Computed values

InGa2P2Sb (P3m1)
functional: PBE
volume per atom: 25.7 Å3/atom

NiAs-type PtSb, P63/mmc symmetry prior to optimization
functional: PBEsol
compression modulus: 142 GPa

niobium monophosphide (I4<sub>1</sub>md), P = 6 GPa
functional: HSE06
remark: doubtful: the step to a band edge, which was taken from another method's bands, may not hold here
calculated band gap: 0.00 eV
observed: NbP (I41md) at ambient pressure: band gap = 0 eV (a metal, no gap)

rocksalt indium(III) antimonide, [111] axis strained uniaxially by +1%
functional: PET-MAD-S 1.6 (machine-learned potential)
remark: without LO-TO splitting
maximum zone-center phonon frequency (no LO-TO splitting): 98 cm^-1
observed: unstrained InSb (zincblende, F-43m): highest zone-centre phonon = 179.6 cm⁻¹ (300 K, polarized micro-Raman)

gallium aluminum phosphide (Ga<sub>3</sub>AlP<sub>4</sub>) (Amm2)
functional: PBEsol
remark: without LO-TO splitting
maximum zone-center phonon frequency (no LO-TO splitting): 438 cm^-1

F<sub>6</sub>GeKNa (F-43m), ε<sub>biax</sub> = -0.5% in the (001) plane
functional: PBEsol
E<sub>strain</sub>: 0.402 meV/atom
average of the two in-plane principal stresses (tension taken as positive): -0.425 GPa

tungsten molybdenum nitride (WMo<sub>7</sub>N<sub>8</sub>) (P2/m)
functional: PBE
shortest N–neighbor distance in the first coordination shell: 2.146 angstrom
longest N bond length in the first coordination shell: 2.223 angstrom

intermetallic NbCu (R-3m)
functional: SevenNet-l3i5 (machine-learned potential)
wavenumber of the lowest-lying optical phonon at the Brillouin zone centre (negative if imaginary): 91.42 cm^-1

magnesium metasilicate (R32), [1-100] axis strained uniaxially by +1.2%
functional: PBE+D3(BJ)
calculated band gap: 4.77 eV
observed: unstrained MgSiO3 (enstatite, Pbca): band gap = 8.8 eV (300 K, normal-incidence specular reflectance)

indium gallium aluminum phosphide (InGa<sub>4</sub>AlP<sub>6</sub>) (Cm), ε<sub>biax</sub> = +1% in the (100) plane
functional: GFN1-xTB (tight binding)
E<sub>strain</sub>: 1.938 meV/atom
average of the two in-plane principal stresses (tension taken as positive): 1.359 GPa

B5NP4 (Cm), -1% uniaxial strain along [010]
functional: GFN1-xTB (tight binding)
m<sub>h</sub>* (harmonic average over directions): 0.284 m_0
E<sub>strain</sub>: 1.128 meV/atom
uniaxial stress (tension positive): -3.484 GPa

rocksalt lead(II) selenide (Fm-3m), +1.6% equibiaxial strain in (001), other strain components zero
functional: r2SCAN
wavenumber of the lowest-lying optical phonon at the Brillouin zone centre (negative if imaginary): -32.23 cm^-1

Ni3Cu3Sn2 (Pmm2)
functional: r2SCAN
density of states within about 0.2 eV of the Fermi energy: 0.492 states/eV per atom

intermetallic TaNbCo<sub>3</sub>Cu<sub>3</sub> (P-6m2)
functional: PBEsol
volume per atom: 12.2 Å3/atom

Ru2PtNi (P4mm), +1.2% biaxial strain in the (001) plane
functional: PBEsol
volume per atom: 13.2 Å3/atom

HgCl (Pm-3m)
functional: r2SCAN+D3(BJ)
remark: doubtful
formation energy per atom: -0.24 eV per atom
observed: Hg2Cl2 (calomel, I4/mmm): formation enthalpy = -264.9 kJ/mol, or -0.6864 eV/atom (298.15 K)

lead zirconium oxide (P4mm), ε<sub>biax</sub> = +1% in the (001) plane
functional: PBEsol
volume per atom: 14.6 Å3/atom
observed: unstrained PbZrO3 (Pbam): volume = 14.25 Å³/atom (300 K, diffraction)

Cs6OBr4 (R-3c)
functional: LAK
remark: doubtful: it includes the strain energy of another functional's geometry
formation energy per atom: -1.90 eV per atom

sodium vanadium oxide (NaVO<sub>2</sub>) (C2/m), ε<sub>biax</sub> = +2.4% in the (100) plane
functional: revPBE
net spin moment: 0.00 μB per atom

N<sub>2</sub>STi<sub>2</sub> (Cmc2<sub>1</sub>)
functional: PBEsol
volume per atom: 17.6 Å3/atom

In2S3 (R-3c), +2.4% biaxial strain in the (0001) plane, other dimensions held
functional: PBE
wavenumber of the lowest-lying optical phonon at the Brillouin zone centre (negative if imaginary): 56.52 cm^-1

CCrNTi (R3m), ε<sub>biax</sub> = -3% in the (0001) plane
functional: r2SCAN
remark: doubtful
max. atomic spin moment m<sub>s</sub>: 2.301 μ_B

intermetallic Ho<sub>3</sub>Co<sub>3</sub>Hg (Cmcm)
functional: PBE
volume per atom: 19.5 Å3/atom

barium manganese antimonide (BaMnSb<sub>2</sub>) (I4/mmm)
functional: PBE
remark: not the ground state
net spin moment: 1.03 μB per atom